Q: What does PBE0 give for L12 CoPt3?
A: The mean atomic volume is 14.7 Å^3/atom.
When it is measured, the volume is 14.06 Å³/atom (diffraction).